Computed values

compound	symmetry	functional	average volume per atom [Å3/atom]	lab value
rhombohedral calcium bromide	R3̄m	rev-vdW-DF2	32.3	CaBr2 (Pnnm): volume = 32.74 Å³/atom (diffraction)